Formula & Symmetry & Case & Theory & Volume per atom [Å3/atom] & expt. \\
\hline
Mg2HgZn2Te5 & R3m & - & PET-OMAD-S (machine-learned potential) & 31.4 & - \\
Cu2PtNiAl2 & P4mm & - & PET-OMat-S (machine-learned potential) & 13.1 & - \\
Ta4CoSi & I422 & -1.6% [110] uniaxial strain & PET-OMat-S (machine-learned potential) & 15.8 & - \\
SrGa & C2/m & - & SOGGA11 & 38.7 & - \\
Ca2SnS3 & Immm & - & r²SCAN & 23.8 & - \\
Lu2TeSeH2 & P-6m2 & - & r²SCAN & 16.9 & - \\
MgZn3S2Se2 & R3m & - & HSEsol & 17.4 & - \\
Cs5AgCl4 & I4/mmm & -0.8% [001] uniaxial strain & PET-MAD-S 1.6 (machine-learned potential) & 44.0 & - \\
RbTl2NbSe4 & I-42m & at 1 GPa & r2SCAN+rVV10 & 30.5 & - \\
Be2Mg2SeTe3 & P-4m2 & - & r²SCAN & 26.2 & - \\
MnNbPt2 & P4/mmm & - & MS-B86bl & 14.9 & - \\
Hf2Ti2O & P4/mmm & - & HSEsol & 15.7 & - \\
Ba2Sb2O2Te3 & C2/m & - & r²SCAN & 30.1 & - \\
ZrHfC2 & R3m & - & CHGNet 0.3.0 (machine-learned potential) & 16.2 & - \\
In2Ga2AlAs5 & R3m & - & r²SCAN & 25.0 & - \\
KBiNb2O6 & P4mm & - & GGA-PBEsol & 13.2 & - \\
HfZr3CN3 & Pmm2 & - & HSE & 12.0 & - \\
Si3C2 & Cm & -0.8% biaxial strain in the (001) plane & HSE & 11.6 & - \\
MgCdSe2 & P-4m2 & - & r²SCAN & 27.5 & - \\
aluminum antimonide & P6_3/mmc & - & LDA & 22.8 & AlSb (F-43m): volume 28.86 Å³/atom (diffraction) \\
Y2ZrP3 & I4/mmm & +1% biaxial strain in the (001) plane & N12 & 20.1 & - \\
K2CuIrH6 & P-3m1 & (0001) in-plane biaxial strain of -0.5% & vdW-DF-cx & 13.6 & - \\
TiRh2Al & P4/mmm & - & GGA-PBEsol & 13.9 & - \\
indium arsenate & I-4 & - & r²SCAN & 18.9 & - \\
Ge2Si3C3 & P3m1 & - & r²SCAN & 12.9 & - \\
KRb3Br4F4 & Amm2 & - & GGA-PBEsol & 25.6 & - \\
ScAgPb & F-43m & - & TM & 23.4 & - \\
La2Zn3Hg3Si2 & C2 & - & SevenNet-0 (machine-learned potential) & 21.8 & - \\
ScWN3 & Pmc2_1 & - & r²SCAN & 11.9 & - \\
Sb2Sc2SeS3Te2 & Cm & - & r2SCAN+D3(BJ) & 26.3 & - \\
Tl2MnSnS4 & I-42m & - & MACE-MPA-0 (machine-learned potential) & 26.8 & - \\
Ti3S & R-3c & - & r²SCAN & 17.0 & - \\